Crystal; Space group; Case; measured; Method; E_form [eV/atom]
PH4F; #216; -; -; r2SCAN+rVV10; -0.48
YGe2; #63; -; -; DFT-r2SCAN; -0.66
Sr3W2O9; #5; -; -; r2SCANh; -2.89
La2Pd2O5; #84; -; -; DFT-r2SCAN; -2.41
TaCoZn2; #225; -; -; DFT-r2SCAN; 0.19
MoZn3Ga3; #146; -; -; DFT-r2SCAN; 0.11
NbCu2; P6/mmm; no spin; -; DFT-r2SCAN; -0.02
NiPtS2Br2; P-3m1; -; -; r2SCAN+rVV10; -0.56
Al2O3 (aluminum(III) oxide); #36; -; Al2O3 (phase not stated): formation enthalpy -1676 kJ/mol (298.15 K); DFT-HSE06; -3.08
ZrNi4Zn; #216; -; -; DFT-r2SCAN; -0.40
BeTa2O4; P63/mmc; -; -; DFT-HSE06; -2.43
Li3MgPt2H12; #115; -; -; DFT-r2SCAN; -0.35
RbSnBi; #62; -; -; DFT-r2SCAN; -0.33
Ni2FeO4; Cmmm; -; -; DFT-r2SCAN; -1.26
sulvanite-type Cu3TaSe4; P-43m; -; -; DFT-r2SCAN; -0.60
CsCuO2F4; #12; -; -; r2SCAN+rVV10; -1.15
Ti5Ge3; P63/mcm; -; formation enthalpy -558 kJ/mol (give or take 0.052, by the third law with an estimated entropy, at 298 K, by Knudsen effusion mass spectrometry); DFT-r2SCAN; -0.75
AgZnAuSiTe4; #82; -; -; HSE06+D3; -0.16
CuAsTeSe; #62; -; -; HSE06+D3; -0.08
PdCrF5; #15; -; -; r2SCAN+U; -2.29
CdBe5Te6; P31m; -; -; DFT-HSE06; -0.48
Cr4C3N; #42; -; -; DFT-r2SCAN; -0.11
CuAsSe; #62; -; -; DFT-HSE06; -0.21
Ba2O; P4/nmm; -; -; rev-vdW-DF2; -1.75
Zn8Si18O41(BO3)2; #5; -; -; DFT-r2SCAN; -2.68
SrBe3O4; #190; -; -; DFT-r2SCAN; -2.99
GaTiS2; P63/mmc; -; -; DFT-r2SCAN; -1.04
CsBa2NiO4; #127; -; -; r2SCAN+U; -1.93
In2Ga3O6N; Imm2; -; -; DFT-r2SCAN; -1.68
LaBN2; P21; -; -; DFT-r2SCAN; -1.52
ZnAlAsSe; #156; -; -; r2SCAN+rVV10; -0.71
Hg6Cd; #148; -; -; DFT-r2SCAN; 0.00